Computed values

Calculations on a (001)-oriented Cs2IrOCl5 surface [Cmcm, orthorhombic] (t_film = 12.9 Å) with r²SCAN yield a surface energy of 0.11 J/m2.
With SOGGA11, we obtain for ordered BeMg2.5Zn0.5S4 [C2, monoclinic] a volume of 20.3 Å³/atom.
With r²SCAN, we obtain for FeNiSe4 [C2/m, monoclinic] a density of states within about 0.4 eV of the Fermi level of 0.526 states/eV per atom, a spin polarisation near the Fermi level of -38.87 % and a largest spin moment on one atom of 1.905 μB.
Calculations on a La-for-Y substitution (LaY) in YRhSb [F-43m, cubic] (site fraction 1/8) with r²SCAN yield a density of states within about 0.4 eV of the Fermi level of 0.879 states/eV per atom.
With LDA, we obtain for a (010)-oriented V5Ru6Zn surface [Cmmm, orthorhombic] (t_film = 12.6 Å) a work function of 4.81 eV.
With PBEsol, we obtain for Sc3ZnAl3Ge2 [P-62m, hexagonal] an elastic constant C33 of 166.4 GPa, an elastic constant C44 of 70.90 GPa, a Poisson's ratio (Hill average) of 0.240, a longitudinal speed of sound in a polycrystal of 6.202 km/s, a transverse speed of sound in a polycrystal of 3.628 km/s and an elastic Debye temperature of 463.5 K.
Calculations on a (110)-oriented YHfIr2 surface [P4/mmm, tetragonal] (t_film = 9.1 Å) with PBEsol yield a work function of 3.93 eV.
With PBEsol, we obtain for LaNiO6I [P312, trigonal] a mean electron effective mass of 0.92 m_e.
Calculations on a P-for-Te substitution (P_Te) (site 1 of 3) in VPd3Te8 [C2/m, monoclinic] (site fraction 1/24) with PBEsol+DMFT (remark: not the ground state) yield a largest lasting moment of a d shell in the paramagnet of 2.164 μB and a largest instantaneous moment of a d shell of 2.636 μB.
With MACE-MPA-0 (machine-learned potential), we obtain for ZrTi3MoC4 [Cm] a bulk modulus of 222 GPa.
Calculations on an As-for-Se substitution (AsSe) (next to 1 Nb and 2 Zr) in a sheet of Zr2NbSe6 (site fraction 1/18) with MS0 (remark: doubtful: it includes the strain energy of another functional's geometry) yield a substitution energy of 1.30 eV.
With r²SCAN, we obtain for a (11-20)-oriented ZrNb2WN4 surface [P3m1, trigonal] (t_film = 7.4 Å) a calculated band gap of 0.00 eV.
With r²SCAN, we obtain for a Br-for-O substitution (BrO) (4-fold site) in perovskite lanthanum titanium trioxide [Pnma, orthorhombic] (site fraction 1/24) a lattice constant a of 5.600 Å, a lattice constant b of 8.175 Å, a lattice constant c of 5.592 Å, a mean distance from the doped site to its 2 nearest neighbours of 2.412 Å and a change in volume per atom of 4.200 %.
Calculations on neutral interstitial F (F_i) in Ag3SbF12 [P-1, triclinic] (32 atoms per supercell, pure elements as reference) with MS-B86bl (remark: doubtful: it includes the strain energy of another functional's geometry) yield a formation energy of 0.65 eV.
Calculations on Bi substituting for Cd in CdZn4O5 [I-4m2] (1 in 5) with rev-vdW-DF2 (remark: doubtful: it includes the strain energy of another functional's geometry) yield a substitution energy of 0.80 eV.
With r²SCAN, we obtain for ordered In0.6Al0.4P0.2As0.8 [Imm2, orthorhombic] a hole mass (harmonic mean over directions) of 0.174 m_e.
Calculations on BaSrCoWO6 [F-43m, cubic] with r²SCAN (remark: not the ground state) yield a largest spin moment on one atom of 2.680 μB.
With r²SCAN, we obtain for a (101)-oriented MgHf4In5 surface [P4/mmm, tetragonal] (t_film = 12.2 Å) a density of states within about 0.2 eV of the Fermi level of 0.681 states/eV per atom.
With MS0, we obtain for a P-for-N substitution (PN) (site 2 of 5) in Hf4Ti3C2N5 [R3m, rhombohedral] (dopant: P, 6.67%) a density of states within about 0.4 eV of the Fermi level of 0.302 states/eV per atom.
Calculations on La2CoSi [R3m, rhombohedral] with PBEsol yield a volume of 26.7 Å³/atom.
Calculations on MoSi3C4 [Fmm2, orthorhombic] with LDA yield a density of states within about 0.4 eV of the Fermi level of 0.539 states/eV per atom and a largest spin moment on one atom of 0.000 μB.
Calculations on MgMo4Ir5 [P4/mmm, tetragonal] with r²SCAN yield a lattice constant a of 2.786 Å and a lattice constant c of 19.05 Å.
Calculations on a (010)-oriented Au4Al surface [Cmmm, orthorhombic] (t_film = 14.6 Å) with PBEsol yield a calculated band gap of 0.00 eV. Measurements on bulk Au4Al (cubic) find a band gap of 0 eV (metallic, no gap).
Calculations on silver gallium disulfide [Pmn21, orthorhombic] with HSE06 yield a volume of 22.1 Å³/atom. Experiment gives AgGaS2 (I-42d) a volume of 21.15 Å³/atom (diffraction).
Calculations on an Au-for-Nb substitution (AuNb) in niobium gallium carbide MAX phase [P63/mmc, hexagonal] (dopant: Au, 25%) with LDA yield a density of states within about 0.4 eV of the Fermi level of 0.436 states/eV per atom.
Calculations on the neutral Sn vacancy (VSn) (next to 1 Se and 5 Te) in Pb3Sn3SeTe5 [P2/m, monoclinic] (24 atoms per supercell, pure elements as reference) with r²SCAN yield a formation energy of 0.70 eV.
Calculations on a Ga-for-Si substitution (GaSi) (3-fold site) in ScRhNiSi3 [C2/m, monoclinic] (site fraction 1/24) with r²SCAN yield a lattice constant a of 5.525 Å, a lattice constant b of 5.526 Å, a lattice constant c of 12.04 Å, a mean distance from the doped site to its 3 nearest neighbours of 2.355 Å and a change in volume per atom of 0.413 %.
With PBEsol, we obtain for Au2Ag7InSn2 [P3m1] a density of states within about 0.4 eV of the Fermi level of 0.296 states/eV per atom.
With MACE-MPA-0 (machine-learned potential), we obtain for Fe3Co2Ga [C2/m] a bulk modulus of 183 GPa.
With MACE-MPA-0 (machine-learned potential), we obtain for a (11-20)-oriented BaSbAsO6 surface [P312, trigonal] (t_film = 5.1 Å) a surface energy of 0.65 J/m2.
With HSE06, we obtain for the neutral Pt vacancy (VPt) (next to 4 Al and 8 Pt) in MgPt6Al [P4/mmm, tetragonal] (simulation box of 32 atoms) a density of states within about 0.4 eV of the Fermi level of 0.551 states/eV per atom.
Calculations on a sheet of Nb7S12 [C2/m] (2 layers) with r2SCAN+D3(BJ) yield a mean distance to the nearest neighbour of 2.461 Å, a height between the outermost atoms of 21.65 Å and a mean spacing of the layers of 12.33 Å.